formula; symmetry; system; expt.; method; remark; result
AlGa3P4; Amm2; neutral P vacancy defect (Vac_P) (next to 4 Ga), periodic cell with 32 atoms; -; DFT (r2SCAN); doubtful: the moment doesn't fit the electron count, so bands are partly filled on this k-mesh; "calculated widest DOS gap near the Fermi level EF 0.773 eV; calculated energy gap between occupied and unoccupied states 0.000 eV"
SnSeS; Imma; -; -; DFT (r2SCAN); -; atomic volume 25.4 Å³/atom
KRbBrI; P4/mmm; neutral Br vacancy defect (Vac_Br), relative to the pure elements, supercell of 32 atoms; -; DFT (PBE); -; E_form 4.03 eV
C49-titanium disilicide; -; (001)-oriented surface, film thickness 5.3 Å; TiSi2 (Fddd): work function 3.95 eV; rSCAN; -; vacuum work function 4.56 eV
Ta3Ge5Si; C2; (001)-oriented surface, film thickness 6.8 Å; -; PET-OMAD-S (machine-learned potential); -; surface energy γ 1.74 J/m^2
Nb2S2SeTe; P3m1; neutral Se vacancy defect (Vac_Se), relative to the pure elements, supercell of 24 atoms; -; MACE-MPA-0 (machine-learned potential); doubtful: it includes the strain energy of another functional's geometry; E_form 2.47 eV
WZ indium arsenide; -; (11-20)-oriented surface, film thickness 4.3 Å; InAs (wurtzite, P63mc): band gap 0.44 eV (nanostructure, 300 K, polarized photocurrent spectroscopy); DFT (PBEsol); -; calculated smallest direct gap 1.728 eV
AlGaCu2O4; C2/m; Sn dopant on an Al site (Sn_Al), biaxial ε∥ = +2.4% on (10-10), doping level 1/4; -; DFT (PBEsol); -; "unit-cell parameter a 5.121 Å; b-axis length 2.979 Å; unit-cell parameter c 11.62 Å; average bond length at the dopant site (6 nearest neighbors) 2.100 Å; relative change in mean atomic volume 3.240 %"
NiO; R-3m; F substituting for O, 1 in 14; -; DFT (PBEsol); doubtful; "net μ_spin per cell 0.001 μ_B; largest on-site spin moment 1.254 μ_B"
SnGeO4; P21/c; -; -; DFT (PBE); -; mean bond length at the Sn site for 6-fold coordination 2.120 Å
Zr2SrBaO6; I4mm; -; -; DFT (PBE); -; E_f -3.30 eV per atom
ullmannite-type PdSbTe; -; (001)-oriented surface, film thickness 10.0 Å; -; DFT (r2SCAN); doubtful: it includes the strain energy of another functional's geometry; surface energy γ 0.43 J/m^2
CdZnNa4S4; I222; -; -; MACE-MPA-0 (machine-learned potential); -; atomic volume 23.4 Å³/atom
cadmium oxide; Imm2; neutral Cu at an interstitial site (Cu_i), 32-atom supercell at -1% (110) epitaxial strain; -; DFT (PBEsol); -; largest host-atom relaxation distance 0.913 Å
HZO; Pc; (010)-oriented surface, film thickness 10.1 Å; -; HSE06@PBE; -; calculated E_gap 5.23 eV
RuPd2NiGe2; P-4m2; (001) surface, 19.5 Å film; -; DFT (PBEsol); -; mean density of states in a window of roughly ±0.2 eV centred on EF 0.918 states/eV per atom
RuIr; R-3m; (11-20) surface, 6.7 Å film; -; DFT (PBEsol); -; vacuum work function 4.57 eV
delta′-Al3Li; Pm-3m; (111)-oriented surface, film thickness 7.0 Å; -; PBE+D3; -; vacuum work function 4.23 eV
WSSe; P-6m2; neutral S vacancy defect (Vac_S) (site 2 of 2), relative to the pure elements, supercell of 48 atoms; -; r2SCAN+D3(BJ); -; E_form 3.87 eV
Ga3Pt2; P-3m1; (0001)-oriented surface, film thickness 5.3 Å; -; PET-OMAD-S (machine-learned potential); -; surface energy γ 1.02 J/m^2
SnGeSe2; Pmc21; two-dimensional structure, 1-layer slab; -; PBE0@PBE; -; calculated smallest direct gap 2.179 eV
MgK2H4; I4/mmm; O dopant on a H site (O_H) (2-fold site), 5% O-doped, under +3.6% (001) epitaxial strain; -; DFT (PBEsol); -; "unit-cell parameter a 4.135 Å; unit-cell parameter c 13.18 Å; average bond length at the dopant site (2 nearest neighbors) 1.954 Å; relative change in mean atomic volume 0.039 %"
Cd3ZnSe3Te; P3m1; -; -; DFT (PBEsol); -; "unit-cell parameter a 4.300 Å; unit-cell parameter c 14.08 Å"
PbGeO4; Pmn21; -; -; DFT (LDA); -; E_f -1.51 eV per atom
AlGa3N3As; P3m1; C dopant on a N site (C_N) (site 1 of 6), 5.56% C-doped; -; DFT (PBE); -; mean density of states in a window of roughly ±0.4 eV centred on EF 0.092 states/eV per atom
Cu2KRbO4; Amm2; (010)-oriented surface, film thickness 11.7 Å; -; PW91; -; ionisation energy 3.56 eV
BN; F-43m; Zn substituting for B, 1 in 27; -; r2SCAN+rVV10; doubtful: the moment doesn't fit the electron count, so bands are partly filled on this k-mesh; "net μ_spin per cell 0.791 μ_B; largest on-site spin moment 0.075 μ_B"
Mg2AsCl; P3m1; S substituting for As, under -1.2% of biaxial strain in the (0001) plane (on the ordered crystal's own axes), 1 in 9; -; PBE+D3; doubtful: it includes the strain energy of another functional's geometry; substitution energy -0.61 eV
NiCoB2; Amm2; -; -; PET-OMat-S (machine-learned potential); -; E_f -0.29 eV per atom
Ga3In3PAs5; Pmm2; neutral As vacancy defect (Vac_As) (site 1 of 3), periodic cell with 24 atoms; -; rSCAN; doubtful: the moment doesn't fit the electron count, so bands are partly filled on this k-mesh; calculated energy gap between occupied and unoccupied states 0.000 eV
double perovskite Sr2AlTaO6; Fm-3m; -; -; LAK; -; "calculated widest DOS gap near the Fermi level EF 4.282 eV; calculated energy gap between occupied and unoccupied states 4.282 eV"
CuInSeS; Cc; (010) surface, 8.0 Å film; -; DFT (r2SCAN); -; CBM depth below vacuum 4.22 eV